DFT results

formula	symmetry	system	theory	remark	result	experiment
InGaAl2Sb4	P-4m2	-	PET-MAD-S 1.6 (machine-learned potential)	-	frequency of the lowest Γ-point optical mode (negative values denote imaginary frequencies) 41.85 cm⁻¹	-
SnS2	-	isolated sheet	DFT (PBE)	-	mean 2D Young's modulus 65.19 N/m	-
SrCaPCl	P4/mmm	-	PET-MAD-S 1.6 (machine-learned potential)	-	atomic volume 27.2 Å3/atom	-
InAlN2	R-3m	-	MACE-MPA-0 (machine-learned potential)	-	atomic volume 10.7 Å3/atom	-
cubic SrTiO3	Pm-3m	+1.6% biaxial strain in the (001) plane	rigid-ion Morse (force field)	-	atomic volume 12.3 Å3/atom	unstrained SrTiO3 (Pm-3m): volume = 11.91 Å³/atom (diffraction)
ZrHf2C3	P-3m1	-	r2SCAN meta-GGA	-	average DOS within approximately ±0.2 eV of the Fermi level 0.121 states/eV per atom	-
PtCo3Ge2Si2	Pm	-	rSCAN	doubtful: the average over energy may be far from the value at the Fermi level itself, and can even change the other way	average DOS within approximately ±0.2 eV of the Fermi level 0.361 states/eV per atom	-
TiTaSiGe	Pmmm	(001)-plane biaxial strain: +1%	rev-vdW-DF2	-	atomic volume 16.1 Å3/atom	-
low cristobalite (SiO2)	-	-	non-SCC DFTB (tight binding)	-	ΔE (vs. P213 phase) -6.61 meV per atom	-
La2FeRh2Zn	Pnma	-	DFT (PBE)	-	magnetic moment per atom 0.00 Bohr magnetons per atom	-
CuPt-type InAlP2	-	-	DFT (PBEsol)	-	atomic volume 22.8 Å3/atom	-
TiWSi4	F222	-	DFT (PBE)	-	lattice parameter a 4.687 angstrom; b-axis length 8.307 angstrom; unit-cell parameter c 8.562 angstrom; ρ_calc 6.855 g/cc; avg. NN distance rNN 2.515 angstrom	-
HgMgSeTe	R3m	-	DFT (PBE)	-	elastic modulus C33 59.25 GPa; elastic modulus C44 11.28 GPa; isotropic Poisson ratio (VRH) 0.338; longitudinal wave velocity of the polycrystalline aggregate 3.151 km/s; polycrystalline transverse sound velocity 1.560 km/s; elastic-constant Debye temperature TD 164.4 K	-
CsLaAl2Ge2	Pmm2	(001)-plane biaxial strain: -1.2%	SevenNet-0 (machine-learned potential)	-	strain energy 1.465 meV per atom; average in-plane stress (σxx + σyy)/2 (tensile > 0) -0.727 GPa	-
Cd2HgF6	Immm	-	DFT-LDA	-	atomic volume 12.8 Å3/atom	-
Fe3Au	Pm-3m	-	DFT (PBEsol)	-	magnetic moment per atom 1.89 Bohr magnetons per atom	-
In2O3	P-3m1	-	r2SCAN+D4	-	ΔE (vs. Ia-3 phase) 164.3 meV per atom	-
FeSi-type RuGe	-	-	DFT (PBE)	-	atomic volume 14.6 Å3/atom	-
HfNI	-	isolated sheet, ε_biax = +2% in plane	DFT (PBE)	-	VBM depth below vacuum 5.35 eV	-
CaMnBi2	P4/nmm	(100)-plane biaxial strain: +2.4%	DFT (PBEsol)	-	magnetic moment per atom 0.00 Bohr magnetons per atom	-
chalcopyrite MgSiSb2	-	-	PBE0@PBE	-	computed band gap Eg 2.05 eV	-
KLaMg2O4	P4/mmm	+3% equibiaxial strain in (001), other strain components zero	PET-OMat-S (machine-learned potential)	-	strain energy 23.52 meV per atom; average in-plane stress (σxx + σyy)/2 (tensile > 0) 7.823 GPa	-
BaSrZr2O6	Amm2	(010)-plane biaxial strain: +3%	HSE06@PBE	-	computed minimum direct band gap 5.162 eV	-
C2Ge3Si7	Cm	-	DFT-LDA	-	formation energy 0.52 eV atom⁻¹	-